Calculated properties

crystal & space group & system & theory & remark & result & experiment \\
\hline
AsFe2Li2P & P4mm & +3% (110) biaxial strain & MACE-MPA-0 (machine-learned potential) & - & volume 14.6 Å³/atom & - \\
PbFe2TiO6 & R3 & -0.5% biaxial strain in the (0001) plane & DFT (PBEsol) & - & lattice constant a 5.242 Å; lattice constant c 14.12 Å; density 6.860 g/cm³; mean distance to the nearest neighbour 1.986 Å; shortest distance from Fe to its first shell of neighbours 1.919 Å; longest distance from Fe to its first shell of neighbours 2.113 Å & - \\
AlGaIn6N8 & Pm & - & PET-MAD-S 1.6 (machine-learned potential) & - & volume 14.4 Å³/atom & - \\
Co2NiPtSi8 & R3m & - & LAK & doubtful: it includes the strain energy of another functional's geometry & formation energy -0.23 eV/atom & - \\
antimony telluride (Sb2Te3) & R-3m & pressure: 4 GPa & PBE+D3 & - & volume 30.1 Å³/atom & Sb2Te3 (R-3m) at ambient pressure: volume 31.24 Å³/atom (diffraction) \\
CaO6SrZr2 & P4mm & - & r2SCAN meta-GGA & - & formation energy -3.55 eV/atom & - \\
matlockite (PbFCl) & P4/nmm & -2.25% biaxial strain in the (001) plane & DFT-LDA & - & energy relative to the unstrained cell 5.469 meV/atom; mean in-plane stress, positive in tension -2.073 GPa & - \\
NbSbTe4 & P-6m2 & - & PBE+D3(BJ) & - & formation energy -0.16 eV/atom & - \\
PtTe & P42/mmc & - & WC & - & density of states within about 0.2 eV of the Fermi level 0.148 states/eV per atom; mean Fermi velocity 3.609 10⁵ m/s & - \\
Al4C5HfZr & R3m & (11-20) in-plane biaxial strain of -3%, no out-of-plane cell relaxation & DFT (PBE) & - & density of states within about 0.4 eV of the Fermi level 0.155 states/eV per atom; energy relative to the unstrained cell 32.55 meV/atom; mean in-plane stress, positive in tension -15.40 GPa & - \\
AgGaSeTe & I2_12_12_1 & - & DFT-LDA & - & formation energy -0.29 eV/atom & - \\
CrSe4Ta & - & 2D sheet & RPBE & - & work function 4.91 eV & - \\